Simulation summary

* CsMnMoCl6 (F-43m): PBE volume 28.1 Å³/atom
* BiCuOI2 (P4/nmm): r2SCAN+rVV10 volume 25.1 Å³/atom
* Ce2ZnAs4 (P-4m2): PBE volume 22.6 Å³/atom
* Rb6SrS4 (P63mc): r2SCAN volume 37.0 Å³/atom
* Ba4FeTaO8 (Cmmm): r2SCAN+U volume 15.8 Å³/atom
* PbNbS2 (P63/mmc): r2SCAN+rVV10 volume 21.7 Å³/atom
* PoTe2 (P-3m1): vdW-DF-cx volume 33.4 Å³/atom
* double perovskite Sr2CoIrO6 (I4/m): r2SCAN volume 12.0 Å³/atom
* ZrW14Al (Pm-3m), no spin: PBE volume 16.3 Å³/atom
* KAc5Bi4S2 (P-3m1): optB86b-vdW volume 36.7 Å³/atom
* Ir2MnGe (I4/mmm): r2SCAN volume 14.0 Å³/atom
* Co2Mn3F10 (C2): r2SCAN+U volume 12.4 Å³/atom
* PmPd6Bi (P4/mmm): r2SCAN volume 17.5 Å³/atom
* FeScF8 (Fm-3m): r2SCAN+U volume 12.4 Å³/atom
* quartz (silica) (P3221): PBE volume 13.4 Å³/atom [measured: volume 12.56 Å³/atom (diffraction)]
* SrZn2OS2 (Imm2): HSE06 volume 19.6 Å³/atom
* EuTa2O6 (P-31m): PBE volume 14.4 Å³/atom [measured: EuTa2O6 (Pmmm): volume 13.02 Å³/atom (diffraction)]
* defect chalcopyrite mercury gallium selenide (I-4): r2SCAN volume 26.1 Å³/atom
* Tl2Mn5Se6 (F222): r2SCAN volume 27.4 Å³/atom
* NdMn2Ge2 (I4/mmm): r2SCAN volume 19.0 Å³/atom
* Ru3Ir4B5 (P-6m2): r2SCAN volume 11.0 Å³/atom
* Ni2Sn3As3 (R-3): r2SCAN volume 20.7 Å³/atom
* ScFe2Co3 (P6/mmm): PBE volume 13.4 Å³/atom
* SrZn2N2 (P-3m1): r2SCANh volume 13.3 Å³/atom